Compound & Space group & System & experiment & Theory & Remark & Average volume per atom [A^3/atom] \\
\hline
W$_{3}$Au & Pm$\bar{3}$n, cubic & - & - & r²SCAN & - & 16.0 \\
La$_{2}$Y$_{2}$PtCu$_{3}$ & Pmm2, orthorhombic & Pmm2 ordering, 25% unlike pairs & - & GGA-PBEsol & - & 22.5 \\
calcium iridate & P6$_{3}$22, hexagonal & +1.5% biaxial strain parallel to (0001) & unstrained CaIrO3 (Cmcm): volume 11.29 Å³/atom (2 K, diffraction) & HSE & - & 13.8 \\
TiMo2S2Se4 & P3m1 & at 0.5 GPa & - & LDA & - & 18.1 \\
ordered PbZnS$_{1.5}$Te$_{0.5}$ & Amm2, orthorhombic & - & - & r²SCAN & - & 27.8 \\
NaSn$_{2}$As$_{2}$ & R$\bar{3}$m, rhombohedral & - & volume 25.55 Å³/atom (diffraction) & GGA-PBEsol & - & 25.5 \\
Ni$_{7}$Cu$_{3}$ & C2/m, monoclinic & - & - & GGA-PBEsol & - & 10.6 \\
ordered Si$_{2.5}$Ge$_{0.5}$C$_{2}$ & Imm2, orthorhombic & [100] axis strained uniaxially by -1% & - & r²SCAN & - & 11.8 \\
IrCu$_{4}$Al$_{5}$ & P4/mmm, tetragonal & - & - & HSE & - & 13.3 \\
Au5Zn3 & P4/mmm & - & - & r²SCAN+D4 & - & 15.9 \\
CoCu5Pd3 & Imm2 & - & - & GGA-PBEsol & - & 12.5 \\
ZrCd$_{2}$ & I4$_{1}$/amd, tetragonal & - & - & PET-OMAD-S (machine-learned potential) & - & 20.6 \\
Cu2ZnIn2Se5 & Cm & - & - & MACE-MPA-0+D3(BJ) (machine-learned potential) & - & 24.1 \\
BaAgN & C2/c, monoclinic & - & - & PET-MAD-S 1.6 (machine-learned potential) & - & 22.7 \\
CaZnSiGeN$_{4}$ & I$\bar{4}$, tetragonal & +2% biaxial strain parallel to (001) & - & GGA-PBEsol & - & 11.9 \\
SiCl$_{3}$ & R$\bar{3}$, rhombohedral & - & - & rev-vdW-DF2 & - & 28.4 \\
rock-salt niobium monocarbide & - & +0.8% biaxial strain parallel to (110) & unstrained NbC (Fm-3m): volume 11.16 Å³/atom (diffraction) & r²SCAN & - & 11.4 \\
plutonium & Fm$\bar{3}$m, cubic & - & Pu (P21/m): volume 20.04 Å³/atom (diffraction) & MACE-MPA-0 (machine-learned potential) & not the ground state & 23.4 \\
titania-B & - & [100] axis strained uniaxially by +1% & unstrained TiO2 (P42/mnm): volume 10.40 Å³/atom (diffraction) & CHGNet 0.3.0 (machine-learned potential) & - & 12.3 \\
La$_{2}$Pt$_{5}$Si$_{2}$ & P4/mmm, tetragonal & - & - & GGA-PBEsol & - & 18.1 \\
tetragonal CHN & - & under 1 GPa & - & MACE-MPA-0+D3(BJ) (machine-learned potential) & doubtful: it relaxed to a cell whose proportions differ from the given one's by over 8% & 10.2 \\
lead(II) fluoride & P4/nmm, tetragonal & - & PbF2 (Fm-3m): volume 18.02 Å³/atom (diffraction) & HSE & - & 15.9 \\
Sc5Hf3N8 & R-3m & - & - & GGA-PBEsol & - & 11.2 \\
MnNF & Pmn2$_{1}$, orthorhombic & under 4 GPa & - & MACE-MPA-0 (machine-learned potential) & - & 11.3 \\